Calculations on Y2CuGe6 (Amm2) (+1% uniaxial strain along [010]) with DFT-r2SCAN yield a density of states within about 0.2 eV of the Fermi energy of 0.221 states/eV per atom, an E(ε) − E(0) of 0.763 meV atom⁻¹ and a uniaxial stress (+ tensile, − compressive) of 1.351 GPa. With DFT-r2SCAN, we obtain for RuCu$_{3}$Al$_{3}$ (R3m) ([11$\bar{2}$0] axis strained uniaxially by +1%) a density of states within about 0.2 eV of the Fermi energy of 0.521 states/eV per atom, an E(ε) − E(0) of 0.271 meV atom⁻¹ and a uniaxial stress (+ tensile, − compressive) of 0.827 GPa. Calculations on ordered Sr$_{0.5}$Ca$_{0.5}$MgAg$_{2}$ (Pmm2) (-1.2% isotropic strain within the (010) plane) with DFT-PBEsol yield a density of states within about 0.2 eV of the Fermi energy of 0.456 states/eV per atom, an E(ε) − E(0) of 1.565 meV atom⁻¹ and a mean in-plane normal stress in the tension-positive convention of -0.788 GPa. Calculations on PdSi (Pm-3m) with SCAN+rVV10 yield a density of states within about 0.2 eV of the Fermi energy of 0.289 states/eV per atom, an average electron speed at the Fermi level of 10.40 10⁵ m/s and a relative total energy (Pnma phase taken as zero) of 313.6 meV atom⁻¹. With DFT-r2SCAN, we obtain for an isolated sheet of CuCl$_{2}$ (uniaxial strain ε$_{yy}$ = -2.4%, y in-plane and ⊥ shortest lattice vector) (remark: doubtful: the run may have ended in a false, metastable or unconverged electronic or spin state) a density of states within about 0.2 eV of the Fermi energy of 1.125 states/eV per atom. Calculations on Pb$_{2}$FeTaO$_{6}$ (P4/mmm) (under biaxial strain of -3.6% in the (110) plane, other dimensions fixed) with DFT-PBEsol (remark: not the ground state) yield a density of states within about 0.2 eV of the Fermi energy of 0.301 states/eV per atom, a spin polarisation near the Fermi level of -60.35 % and a maximum site-projected spin moment of 2.256 μ_B. When unstrained Pb2FeTaO6 (alloy, R3m) is measured, the ordered moment is 3.08 μB (for Fe, 10 K, neutron powder diffraction). Calculations on BaCrS$_{2}$ (P4/nmm) with WC yield a density of states within about 0.2 eV of the Fermi energy of 0.126 states/eV per atom, a spin polarisation near the Fermi level of 68.84 % and a maximum site-projected spin moment of 3.617 μ_B. With r2SCAN+rVV10, we obtain for NbS$_{2}$ (R$\bar{3}$m) ([11$\bar{2}$0] axis strained uniaxially by -1%) a density of states within about 0.2 eV of the Fermi energy of 0.599 states/eV per atom, an average electron speed at the Fermi level of 4.443 10⁵ m/s, an E(ε) − E(0) of 0.868 meV atom⁻¹ and a uniaxial stress (+ tensile, − compressive) of -1.399 GPa. With DFT-r2SCAN, we obtain for MgRhNiIn (F$\bar{4}$3m) a density of states within about 0.2 eV of the Fermi energy of 0.533 states/eV per atom and an average electron speed at the Fermi level of 4.591 10⁵ m/s. With LAK, we obtain for YSc$_{2}$SnC (P4/mmm) a density of states within about 0.2 eV of the Fermi energy of 0.464 states/eV per atom. With optPBE-vdW, we obtain for ordered Ti$_{1.5}$Hf$_{1.5}$C$_{2}$ (P3m1) a density of states within about 0.2 eV of the Fermi energy of 0.468 states/eV per atom. Calculations on GaB$_{4}$P$_{5}$ (R3m) with DFT-r2SCAN yield a density of states within about 0.2 eV of the Fermi energy of 0.066 states/eV per atom.